Computed values

crystal, symmetry, functional, bulk modulus K [GPa], lab value
orthorhombic GeTe (germanium(II) telluride), Pnma, r2SCAN+D4, 23, GeTe (R3m): bulk modulus = 36.7 GPa (resonant ultrasound spectroscopy at room temperature)
ReRuP, Pnma, DFT-r2SCAN, 294, -
monoclinic YScTe₂Se₂, C2/c, DFT-r2SCAN, 41, -
Ho5CuBi3, P63/mcm, DFT-r2SCAN, 67, -